{"formula": "WMoS₃Te", "case": "tantalum at the tungsten position in a sheet, dopant: Ta, 25%", "xc": "DFT (PBEsol)", "remark": "doubtful", "work function [eV]": 5.82}
{"formula": "NbSnPtSe₆", "case": "two-dimensional crystal", "xc": "DFT (PBEsol)", "remark": "doubtful", "work function [eV]": 4.69}
{"formula": "NiAs-type SnCu(101̄0) surface", "case": "thickness t = 14.3 Å", "xc": "DFT-LDA", "work function [eV]": 4.62}
{"formula": "Heusler TiRu₂Al(110) surface", "case": "thickness t = 17.0 Å", "xc": "DFT-LDA", "work function [eV]": 4.90}
{"formula": "Co₂NiSi₆(100) surface", "sg": "I4/mmm, #139", "case": "thickness t = 5.7 Å", "xc": "DFT (PBE)", "work function [eV]": 4.86}
{"formula": "Y₃Au₂", "case": "slab cut parallel to the (100) plane, approximately 8 Å thick, with Ag on the outermost Au sites", "xc": "DFT (PBE)", "work function [eV]": 3.46}
{"formula": "IrPt(100) surface", "sg": "C2/m, #12", "case": "thickness t = 4.5 Å", "xc": "DFT (PBE)", "work function [eV]": 5.51}
{"formula": "LaTe3", "sg": "Cmcm", "case": "sheet, 1 layer", "xc": "PBE+D3(BJ)", "work function [eV]": 4.97, "experimental value": "LaTe3 (Cmcm): work function 4.7 eV (film, 20 nm, (010) face, Kelvin probe force microscopy immediately after exfoliation)"}
{"formula": "NiAs-type ZrTe", "sg": "P63/mmc", "case": "(10-10) surface, 6.4 Å film", "xc": "DFT (PBEsol)", "work function [eV]": 3.77}
{"formula": "RuFe2Ni", "sg": "P4/mmm", "case": "(110) surface, 6.3 Å film", "xc": "DFT (PBE)", "work function [eV]": 4.70}
{"formula": "NaTl", "case": "(110) film, about 8 Å thick, with Pb for the outermost Na", "xc": "DFT-LDA", "work function [eV]": 4.12}
{"formula": "PaC₂(001) surface", "sg": "I4/mmm, #139", "case": "thickness t = 12.2 Å", "xc": "DFT-LDA", "work function [eV]": 4.81}
{"formula": "CdI2-type FeBr₂", "case": "two-dimensional crystal, 5-layer-thick film", "xc": "r2SCAN+rVV10", "work function [eV]": 5.23}
{"formula": "Sr₂CuO₃(001) surface", "sg": "Immm, #71", "case": "thickness t = 19.0 Å", "xc": "DFT (PBE)", "work function [eV]": 2.19}
{"formula": "InAlSe₂Te", "sg": "Cm, #8", "case": "two-dimensional crystal, 2-layer-thick film", "xc": "DFT-LDA", "remark": "doubtful", "work function [eV]": 5.54}
{"formula": "RhNiAl2", "sg": "P4/mmm", "case": "(110) surface, 4.2 Å film", "xc": "revPBE", "work function [eV]": 4.53}